1. (110)-oriented Rb2SiF6 surface in Fm-3m, t_film = 6.1 Å: r2SCAN ionization potential 8.46 eV
2. Ga2AlAs3 in P3m1, (11-20) surface, 6.1 Å film: PBE ionization potential 5.14 eV
3. β-GaSe in P63/mmc, ultrathin sheet, N = 2 layers: PBE+D3(BJ) ionization potential 5.47 eV [measured: GaSe (P-6m2): ionisation energy 5.4 eV (ultraviolet photoemission in ultrahigh vacuum)]
4. (110)-oriented rock-salt SrTe surface in Fm-3m, t_film = 11.9 Å: SCAN ionization potential 4.20 eV
5. (001)-oriented baddeleyite-type HfO2 surface, t_film = 10.3 Å: PBEsol ionization potential 7.12 eV
6. (010)-oriented Al2GeSiO7 surface in Cm, t_film = 11.8 Å: PBEsol ionization potential 7.14 eV
7. AlSe in C2/m, ultrathin sheet, 1 monolayer: LDA ionization potential 5.29 eV
8. LiBiO3 in R-3c, (11-20) surface, 10.9 Å film: PBE ionization potential 7.31 eV
9. (010)-oriented Ta2O5 surface in Pmmn, t_film = 6.5 Å: PBEsol ionization potential 5.65 eV
10. wurtzite CdS in P63mc, (10-10) surface, 7.3 Å film: PBE0@PBE ionization potential 7.00 eV [measured: CdS (P63mc): ionisation energy 7.26 eV (photoemission)]
11. (010)-oriented ordered Sc0.5Al0.5N surface in Pmmn, t_film = 6.5 Å: LDA ionization potential 4.30 eV
12. CuTaS3 in Pnma, (001) surface, 17.5 Å film: HSE06 ionization potential 6.16 eV
13. (001)-oriented orthorhombic Ca3NAs surface, t_film = 6.7 Å: PBE ionization potential 1.40 eV
14. GeP in C2/m, ultrathin sheet, N = 2 layers: PBE+D3 ionization potential 5.13 eV
15. MgZn4S4Se in R3m, (11-20) surface, 3.9 Å film: PBEsol+D3 ionization potential 6.22 eV
16. ferroelectric LiTaO3 in R3c, (11-20) surface, 10.4 Å film: HSE06@PBE ionization potential 7.87 eV
17. 1T-SnSSe, ultrathin sheet, 1 monolayer: LDA (remark: doubtful) ionization potential 6.49 eV
18. ordered GaTe0.5Se0.5 in P-3m1, ultrathin sheet, 1 monolayer: HSE06@PBE (remark: doubtful) ionization potential 5.81 eV
19. α-quartz SiO2 in P3221, (0001) surface, 9.1 Å film: PBE+D3(BJ) ionization potential 8.59 eV [measured: SiO2 (amorphous): ionisation energy 9.4 eV]
20. WSTe in R3m, ultrathin sheet, 1 monolayer: PBE+D3(BJ) (remark: doubtful) ionization potential 5.78 eV
21. 1T-HfS2, ultrathin sheet, N = 4 layers: PBE ionization potential 6.49 eV
22. chalcopyrite AgInSe2 in I-42d, (110) surface, 6.6 Å film: LDA ionization potential 5.77 eV
23. (10-10)-oriented wurtzite CdTe surface in P63mc, t_film = 12.1 Å: BLYP ionization potential 5.05 eV [measured: CdTe (F-43m): ionisation energy 5.72 eV]
24. (11-20)-oriented ordered ZnSe0.5Te0.5 surface in P3m1, t_film = 6.3 Å: r2SCAN ionization potential 5.89 eV
25. Ge2SbAlSe5 in P3m1, ultrathin sheet, 1 monolayer: PBEsol (remark: doubtful) ionization potential 4.56 eV
26. InS, ultrathin sheet: HSE06 ionization potential 6.89 eV
27. ScAlO3 in R3c, (11-20) surface, 10.1 Å film: vdW-DF-C09 ionization potential 6.72 eV
28. Sn3GeSe8 in P2/m, sheet, 1 layer: revPBE+D3(BJ) ionization potential 5.78 eV
29. InBP2 in P3m1, (11-20) surface, 7.3 Å film: PBE ionization potential 4.84 eV
30. (001)-oriented rock-salt CsI surface, t_film = 7.6 Å: LDA ionization potential 5.38 eV [measured: CsI (Pm-3m): ionisation energy 6.45 eV (photoelectric threshold)]
31. (11-20)-oriented ordered CaCl1.5Br0.5 surface in P-6m2, t_film = 4.7 Å: revPBE+D3(BJ) ionization potential 6.66 eV
32. (010)-oriented orthorhombic BaCl2 surface in Pnma, t_film = 4.7 Å: PBEsol ionization potential 7.81 eV